DFT results

## beta-GaSe (P6₃/mmc), at 2 GPa
r²SCAN+D3(BJ) results
remark: doubtful: the differences between the cells may be largely numerical noise or rounding; without LO-TO splitting
ω_max(Γ): 324 cm^-1
experiment: GaSe (hexagonal layered (beta), P63/mmc) at ambient pressure: highest zone-centre phonon 306.4 cm⁻¹ (single crystal, Raman scattering)

## MnCo₄Al₂In intermetallic (Pmmm)
SevenNet-l3i5 (machine-learned potential) results
remark: without LO-TO splitting
ω_max(Γ): 299 cm^-1